DFT results

compound & symmetry & case & theory & remark & result & measured \\
\hline
defect chalcopyrite CdGa$_2$Se$_4$ & - & +2% biaxial strain in the (110) plane & GLLB-SC & - & theoretical minimum direct band gap 2.356 eV & unstrained CdGa2Se4 (I-4): smallest direct gap = 2.5 eV (photoconductivity) \\
InGa2Al2P5 & R3m & +3% biaxial strain in the (11-20) plane, other dimensions held & GGA-PBEsol & - & theoretical minimum direct band gap 0.801 eV & - \\
RhCo & No. 164 & - & PW91 & - & density of states within about 0.4 eV of the Fermi energy 1.289 states/eV per atom; maximum atom-resolved spin moment 1.730 μB & - \\
MoSSe & - & two-dimensional (2D) nanosheet & HSE03 & - & theoretical E$_g$ 1.95 eV & - \\
MgPbO$_3$ & No. 161 & - & GGA-PBE & - & formation energy per atom -1.62 eV/atom & - \\
Mn2P & P-62m & no spin & LAK & doubtful: it includes the strain energy of another functional's geometry & energy referenced to the solution from a ferromagnetic initial guess 868.2 meV per Mn atom & - \\
CrMoCN & No. 156 & +2% biaxial strain in the (0001) plane & GGA-PBEsol & - & magnetic moment 0.18 μB/atom & - \\
KNaVF$_6$ & No. 216 & - & PBE+U & - & magnetic moment 0.11 μB/atom & - \\
ordered ZnSe$_{0.5}$Te$_{0.5}$ & No. 115 & - & MACE-MPA-0 (machine-learned potential) & - & average volume per atom 26.7 Å3/atom & - \\
Cs2TeI6 & Fm-3m & +2% uniaxial strain along [111] & GGA-PBEsol & - & average volume per atom 44.0 Å3/atom & - \\
CuAu-I-type MnPt & - & - & GGA-PBEsol & not the ground state & density ρ 14.42 g/cm³; average nearest-neighbor distance 2.678 Å; unit-cell parameter a 2.870 Å; lattice parameter c 3.495 Å; avg. NN distance at the Mn site (12 neighbors) 2.742 Å & a = 2.83 Å (β', CuAu I type (L1_0), primitive tetragonal cell) \\
ordered MnZn$_{0.5}$Hg$_{0.5}$Sb$_2$ & No. 164 & - & GGA-PBE & not the ground state & magnetic moment 0.63 μB/atom & - \\
YSc$_6$InN$_8$ & No. 12 & - & GGA-PBEsol & - & formation energy per atom -1.74 eV/atom & - \\
beta-Mo$_2$N & - & +2.4% biaxial strain in the (001) plane & r²SCAN & - & average volume per atom 12.3 Å3/atom & unstrained Mo2N (I41/amd): volume = 11.76 Å³/atom (diffraction) \\
AlB$_7$N$_8$ & No. 8 & +1% biaxial strain in the (001) plane & CHGNet 0.3.0 (machine-learned potential) & - & average volume per atom 6.5 Å3/atom & - \\
Sc$_2$Ge$_2$S$_5$ & No. 164 & - & rev-vdW-DF2 & - & CBM effective mass 0.38 m_e & - \\